Simulation summary

| formula | symmetry | system | expt. | method | result |
|---|---|---|---|---|---|
| YScGaN3 | #156 | biaxial ε∥ = -2.4%, (0001) plane | - | PBEsol | length of lattice vector a 3.155 angstrom; lattice parameter c 7.788 angstrom; crystallographic density Dx 6.075 g/cm3; average nearest-neighbor distance ⟨dNN⟩ 2.209 angstrom; shortest Y–X distance (X in the first shell) 2.322 angstrom; largest Y–ligand distance in the first coordination shell 2.328 angstrom |
| SrCaO2 | #166 | [0001] axis strained uniaxially by -2.4% | - | PBE | length of lattice vector a 3.564 angstrom; lattice parameter c 16.99 angstrom; crystallographic density Dx 4.257 g/cm3; average nearest-neighbor distance ⟨dNN⟩ 2.476 angstrom; shortest Ca–X distance (X in the first shell) 2.453 angstrom; largest Ca–ligand distance in the first coordination shell 2.453 angstrom |
| TiTaGe2 | #25 | biaxial ε∥ = +3.6%, (001) plane | - | PBEsol | length of lattice vector a 3.065 angstrom; unit-cell parameter b 4.362 angstrom; lattice parameter c 4.965 angstrom; crystallographic density Dx 9.356 g/cm3; average nearest-neighbor distance ⟨dNN⟩ 2.755 angstrom; shortest Ta–X distance (X in the first shell) 2.767 angstrom |
| Cs4TiGeCl12 | #166 | 4 GPa | - | PBE | length of lattice vector a 6.942 angstrom; lattice parameter c 33.98 angstrom; crystallographic density Dx 3.784 g/cm3; average nearest-neighbor distance ⟨dNN⟩ 2.585 angstrom; shortest Cl–X distance (X in the first shell) 2.320 angstrom; largest Cl–ligand distance in the first coordination shell 2.346 angstrom |
| La3Ni4Si4 | #71 | - | a = 4.13, b = 4.176, c = 23.578 Å (X-ray diffraction, on the paper's own axes) | PBE | length of lattice vector a 4.119 angstrom; unit-cell parameter b 4.184 angstrom; lattice parameter c 23.62 angstrom |
| Ge2Sc2Te5 | P-3m1 | - | - | rev-vdW-DF2 | length of lattice vector a 4.168 angstrom; lattice parameter c 17.06 angstrom; crystallographic density Dx 5.649 g/cm3; average nearest-neighbor distance ⟨dNN⟩ 2.915 angstrom; shortest Ge–X distance (X in the first shell) 2.962 angstrom; largest Ge–ligand distance in the first coordination shell 2.991 angstrom |
| Ta5NbN3 | #8 | biaxial ε∥ = +1%, (001) plane | - | r2SCAN | length of lattice vector a 5.343 angstrom; unit-cell parameter b 9.282 angstrom; lattice parameter c 4.902 angstrom; crystallographic density Dx 14.20 g/cm3; average nearest-neighbor distance ⟨dNN⟩ 2.156 angstrom; shortest Ta–X distance (X in the first shell) 2.148 angstrom |
| GaAl | #166 | biaxial ε∥ = -1%, (0001) plane | - | PBEsol | length of lattice vector a 2.908 angstrom |
| Ta3VC4 | #11 | - | - | PBEsol | length of lattice vector a 5.360 angstrom; unit-cell parameter b 3.100 angstrom; lattice parameter c 10.25 angstrom; crystallographic density Dx 12.70 g/cm3; average nearest-neighbor distance ⟨dNN⟩ 2.162 angstrom; conventional unit-cell parameter β 99.79 degrees |
| ZrTa5C6 | P-3m1 | - | - | r2SCAN | length of lattice vector a 3.181 angstrom; lattice parameter c 15.60 angstrom; crystallographic density Dx 12.98 g/cm3; average nearest-neighbor distance ⟨dNN⟩ 2.238 angstrom |
| Ni6BSi2 | P-62m | - | a = 6.105, c = 2.875 Å (Fe2P type (C22)) | PBEsol | length of lattice vector a 6.082 angstrom; lattice parameter c 2.811 angstrom; crystallographic density Dx 7.730 g/cm3; average nearest-neighbor distance ⟨dNN⟩ 2.214 angstrom |
| Bi-II | - | - | Bi (native bismuth, R-3m): density 9.8 g/cm³ | PBE | length of lattice vector a 7.060 angstrom; unit-cell parameter b 6.170 angstrom; lattice parameter c 3.398 angstrom; crystallographic density Dx 10.19 g/cm3; average nearest-neighbor distance ⟨dNN⟩ 3.203 angstrom; conventional unit-cell parameter β 113.0 degrees |
| TbNi10Si2 | #129 | - | a = 8.197, c = 4.667 Å (diffraction) | PBE | length of lattice vector a 8.166 angstrom; lattice parameter c 4.667 angstrom |
| BeO | F-43m | -0.8% biaxial strain in the (111) plane | unstrained BeO (P63mc): density 2.9 g/cm³ (discontinuous fibre) | PBE | length of lattice vector a 3.811 angstrom; crystallographic density Dx 3.001 g/cm3; average nearest-neighbor distance ⟨dNN⟩ 1.648 angstrom; shortest O–X distance (X in the first shell) 1.648 angstrom; largest O–ligand distance in the first coordination shell 1.658 angstrom; out-of-plane strain ε⊥ for the (111) orientation 0.231 % |
| Ba2SbNbTe6 | P-3m1 | - | - | PBEsol | length of lattice vector a 7.539 angstrom; lattice parameter c 6.800 angstrom; crystallographic density Dx 6.225 g/cm3; average nearest-neighbor distance ⟨dNN⟩ 3.021 angstrom; shortest Te–X distance (X in the first shell) 2.816 angstrom; largest Te–ligand distance in the first coordination shell 2.953 angstrom |
| PtMo3Te8 | Pmm2 | +1.5% biaxial strain in the (010) plane | - | rVV10 | length of lattice vector a 3.665 angstrom; unit-cell parameter b 13.95 angstrom; lattice parameter c 6.419 angstrom; crystallographic density Dx 7.608 g/cm3; average nearest-neighbor distance ⟨dNN⟩ 2.773 angstrom; shortest Mo–X distance (X in the first shell) 2.757 angstrom |
| AuAlSe2 | #156 | - | - | PBEsol | length of lattice vector a 4.128 angstrom; lattice parameter c 6.699 angstrom; crystallographic density Dx 6.415 g/cm3; average nearest-neighbor distance ⟨dNN⟩ 2.437 angstrom |
| CaAg3 | I4/mmm | - | - | LDA | length of lattice vector a 4.234 angstrom; lattice parameter c 8.292 angstrom; crystallographic density Dx 8.124 g/cm3; average nearest-neighbor distance ⟨dNN⟩ 2.963 angstrom |
| PdLiAl4 | #166 | 7.5 GPa | - | PBE | length of lattice vector a 4.107 angstrom; lattice parameter c 19.89 angstrom; crystallographic density Dx 3.794 g/cm3; average nearest-neighbor distance ⟨dNN⟩ 2.493 angstrom; avg. NN distance at the Li site (8 neighbors) 2.495 angstrom |
| RuPtCu2Al8 | C222 | - | - | r2SCAN | length of lattice vector a 5.004 angstrom; unit-cell parameter b 8.493 angstrom; lattice parameter c 8.524 angstrom; crystallographic density Dx 5.859 g/cm3; average nearest-neighbor distance ⟨dNN⟩ 2.535 angstrom; shortest Al–X distance (X in the first shell) 2.531 angstrom |
| AgCuCo2F6 | P21/m | - | - | PBE+U | length of lattice vector a 5.565 angstrom; unit-cell parameter b 8.023 angstrom; lattice parameter c 5.674 angstrom; conventional unit-cell parameter β 90.40 degrees |
| NaCuH2S2 | #49 | biaxial ε∥ = +0.5%, (010) plane | - | r2SCAN | length of lattice vector a 4.709 angstrom; unit-cell parameter b 6.512 angstrom; lattice parameter c 6.410 angstrom; crystallographic density Dx 2.579 g/cm3; average nearest-neighbor distance ⟨dNN⟩ 1.760 angstrom; shortest S–X distance (X in the first shell) 1.353 angstrom |
| β-Zn2V2O7 | #12 | - | - | PBE | length of lattice vector a 7.081 angstrom; unit-cell parameter b 8.446 angstrom; lattice parameter c 5.085 angstrom; crystallographic density Dx 3.987 g/cm3; average nearest-neighbor distance ⟨dNN⟩ 1.768 angstrom; conventional unit-cell parameter β 109.3 degrees |
| RuRh | #5 | biaxial ε∥ = -1%, (010) plane | - | r2SCAN | length of lattice vector a 8.044 angstrom; unit-cell parameter b 4.724 angstrom; lattice parameter c 5.020 angstrom; crystallographic density Dx 12.58 g/cm3; average nearest-neighbor distance ⟨dNN⟩ 2.626 angstrom; shortest Ru–X distance (X in the first shell) 2.624 angstrom |
| Mg3Zn2Se5 | #139 | 20 GPa | - | PBE | length of lattice vector a 3.606 angstrom; lattice parameter c 25.51 angstrom; crystallographic density Dx 5.991 g/cm3; average nearest-neighbor distance ⟨dNN⟩ 2.527 angstrom; avg. NN distance at the Se site (6 neighbors) 2.550 angstrom |
| BiScO3 | #62 | [100] axis strained uniaxially by -1.5% | - | PBEsol | length of lattice vector a 5.754 angstrom; unit-cell parameter b 8.036 angstrom; lattice parameter c 5.567 angstrom; crystallographic density Dx 7.790 g/cm3; average nearest-neighbor distance ⟨dNN⟩ 2.135 angstrom; shortest Sc–X distance (X in the first shell) 2.101 angstrom |
| K5AuAs2 | #194 | - | a = 5.73, c = 19.216 Å (diffraction) | PBEsol | length of lattice vector a 5.696 angstrom; lattice parameter c 19.16 angstrom; crystallographic density Dx 3.347 g/cm3; average nearest-neighbor distance ⟨dNN⟩ 2.984 angstrom; shortest As–X distance (X in the first shell) 2.473 angstrom; largest As–ligand distance in the first coordination shell 2.473 angstrom |
| HfZr2VN4 | #25 | [010] axis strained uniaxially by -2.4% | - | PBE | length of lattice vector a 3.194 angstrom; unit-cell parameter b 4.407 angstrom; lattice parameter c 6.358 angstrom; crystallographic density Dx 8.681 g/cm3; average nearest-neighbor distance ⟨dNN⟩ 2.188 angstrom; shortest Hf–X distance (X in the first shell) 2.183 angstrom |
| Ge3Si2C7 | #8 | biaxial ε∥ = +1.2%, (100) plane | - | PBE | length of lattice vector a 18.45 angstrom; unit-cell parameter b 2.899 angstrom; lattice parameter c 5.135 angstrom; crystallographic density Dx 4.339 g/cm3; average nearest-neighbor distance ⟨dNN⟩ 1.733 angstrom; shortest Ge–X distance (X in the first shell) 1.915 angstrom |
| Ge2As2STe4 | #160 | biaxial ε∥ = +1%, (0001) plane | - | rev-vdW-DF2 | length of lattice vector a 4.071 angstrom; lattice parameter c 50.72 angstrom; crystallographic density Dx 5.732 g/cm3; average nearest-neighbor distance ⟨dNN⟩ 2.794 angstrom; shortest As–X distance (X in the first shell) 2.836 angstrom; largest As–ligand distance in the first coordination shell 3.037 angstrom |
| Zn2SeTe | #156 | 4 GPa | - | PBEsol | length of lattice vector a 4.046 angstrom; lattice parameter c 6.671 angstrom; crystallographic density Dx 5.923 g/cm3; average nearest-neighbor distance ⟨dNN⟩ 2.442 angstrom; shortest Zn–X distance (X in the first shell) 2.394 angstrom; largest Zn–ligand distance in the first coordination shell 2.576 angstrom |
| Al2Cu | #139 | 9 GPa | Al2Cu (θ, I4/mcm) at ambient pressure: density 4.36 g/cm³ | PBEsol | length of lattice vector a 2.698 angstrom; lattice parameter c 10.94 angstrom; crystallographic density Dx 4.901 g/cm3; average nearest-neighbor distance ⟨dNN⟩ 2.555 angstrom; minimum Cu–neighbor distance d_min 2.555 angstrom |